First-principles data

Compound  Space group  System  observed  Functional  Atomic volume [A^3/atom]
AlAu2Hf  P63/mmc, no. 194  -  -  PBEsol  18
Y3AlN4  R-3m  -  -  PBEsol  13
InGa3PSb3  P3m1  -  -  rVV10+SOC  30
AlK2H5  P4/mmm, no. 123  -  -  PBEsol  15
RhLiCs2F6  P-3m1, no. 164  -  -  r²SCAN  17
SiGe  I212121  -  -  PBEsol  21
ZnCd3Te3S  Pmm2, no. 25  -  -  PBEsol+D3  28
InTe  Fm-3m, no. 225  under biaxial strain of -2.4% in the (111) plane  unstrained InTe (Fm-3m): volume = 29.22 Å³/atom (diffraction)  LDA  27
Zn3CdSe4  P-4m2, no. 115  under biaxial strain of -0.75% in the (110) plane  -  CHGNet 0.3.0 (machine-learned potential)  25
Cd3HgZn2Te6  Cm  +3% biaxial strain in the (100) plane  -  Stillinger-Weber (force field)  33
NiMg3O4  Pm-3m, no. 221  uniaxially strained by -1.5% along [110]  -  r²SCAN  9
CrTi2  Cmcm, no. 63  at p = 8 GPa  -  r²SCAN  14
SnPb2MgS4  P2/m, no. 10  uniaxially strained by -1.2% along [100]  -  HISS  24
VTi3Hf2N6  P-3m1, no. 164  -  -  PBEsol  10
Ca2Sr2P2S  I4/mmm, no. 139  -  -  HSE06  29
Fe2LaGe2  I4/mmm, no. 139  -  -  PBEsol  17